| Compound | Space group | Case | experiment | Functional | Result |
|---|---|---|---|---|---|
| graphite (C) | P63/mmc | - | a = 2.461, c = 6.703 Å (graphite), density = 3.52 g/cm³ (hexagonal diamond (lonsdaleite, 2H), theoretical density from lattice constants) | rev-vdW-DF2 | length of lattice vector a 2.468 Å; unit-cell edge length c 6.620 Å; volumetric mass density 2.284 g/cm³; mean nearest-neighbour distance 1.425 Å; average layer-to-layer distance 3.310 Å |
| titanium tantalum oxide (TiTaO4) | Cmmm | - | - | DFT-PBEsol | length of lattice vector a 6.619 Å; cell length b 6.748 Å; unit-cell edge length c 2.984 Å; volumetric mass density 7.298 g/cm³; mean nearest-neighbour distance 1.997 Å; shortest interatomic contact 1.988 Å |
| ThCr2Si2-type BaFe2As2 | - | - | a = 3.963, c = 13.022 Å (powder XRD) | DFT-PBEsol | length of lattice vector a 3.908 Å; unit-cell edge length c 12.34 Å; volumetric mass density 7.028 g/cm³; mean nearest-neighbour distance 2.502 Å; shortest interatomic contact 2.291 Å |
| intermetallic CoNiCu | P3m1 | - | - | DFT-PBE | length of lattice vector a 2.504 Å; unit-cell edge length c 6.207 Å |
| Ba2CuO2Se | P4/mmm | - | - | DFT-PBE | length of lattice vector a 4.063 Å; unit-cell edge length c 7.571 Å |
| fergusonite LaNbO4 | C2/c | - | a = 7.358, b = 11.538, c = 5.213 Å (single crystal, single-crystal X-ray diffraction, on the paper's own axes) | DFT-PBEsol | length of lattice vector a 7.591 Å; cell length b 11.49 Å; unit-cell edge length c 5.368 Å |
| Cd3F2Br4 | I4/mmm | - | - | DFT-PBE | length of lattice vector a 8.104 Å; unit-cell edge length c 8.592 Å; volumetric mass density 4.090 g/cm³; mean nearest-neighbour distance 2.446 Å; mean interatomic distance between bromine and its 3 nearest neighbouring atoms 2.809 Å |
| Mo | Im-3m | - | a = 3.15 Å, density = 10.2 g/cm³ (bcc, 298 K) | DFT-PBEsol | length of lattice vector a 3.132 Å; volumetric mass density 10.38 g/cm³; mean nearest-neighbour distance 2.712 Å; shortest interatomic contact 2.712 Å |
| Cs2SnI6 | Fm-3m | - | a = 11.67 Å | DFT-PBEsol | length of lattice vector a 11.56 Å; volumetric mass density 4.932 g/cm³; mean nearest-neighbour distance 3.142 Å; shortest interatomic contact 2.873 Å |
| Sr2HfRuO6 | I4/m | N substituting for O (4-fold site), 8.33% N | - | DFT-PBEsol | length of lattice vector a 5.624 Å; unit-cell edge length c 8.041 Å; average distance from the dopant site to its 2 nearest neighbors 1.961 Å; relative change in volume per atom 0.318 % |
| Li2PNO6 | R32 | point defect Mg_Li, site fraction 1/8 | - | DFT-PBE | length of lattice vector a 4.918 Å; unit-cell edge length c 15.62 Å; average distance from the dopant site to its 6 nearest neighbors 2.128 Å; relative change in volume per atom -1.038 % |
| molybdenite (MoS2) | P6_3/mmc | point defect Ta_Mo, site fraction 1/8 | - | PBE+D3(BJ) | length of lattice vector a 3.176 Å; unit-cell edge length c 11.92 Å; average distance from the dopant site to its 6 nearest neighbors 2.430 Å; relative change in volume per atom 0.482 % |
| W2Mo2S5Te3 | Cm | - | - | PBE+D3(BJ) | length of lattice vector a 15.86 Å; cell length b 3.284 Å; unit-cell edge length c 11.24 Å; volumetric mass density 7.335 g/cm³; mean nearest-neighbour distance 2.478 Å; cell angle beta (conventional cell) 121.5 degrees |
| δ′-NbN | P6_3/mmc | - | a = 2.968, c = 5.548 Å (hexagonal) | DFT-PBEsol | length of lattice vector a 2.958 Å; unit-cell edge length c 5.503 Å |
| TaNb3N4 | P-6m2 | F substituting for N (next to 3 Nb and 3 Ta), 1 in 16 | - | DFT-PBEsol | length of lattice vector a 2.964 Å; unit-cell edge length c 11.12 Å; average distance from the dopant site to its 6 nearest neighbors 2.299 Å; relative change in volume per atom 1.403 % |
| 4H-ZnS | P6_3mc | point defect P_S (site 1 of 2), site fraction 1/16 | - | DFT-PBEsol | length of lattice vector a 3.771 Å; unit-cell edge length c 12.46 Å; average distance from the dopant site to its 4 nearest neighbors 2.301 Å; relative change in volume per atom 0.181 % |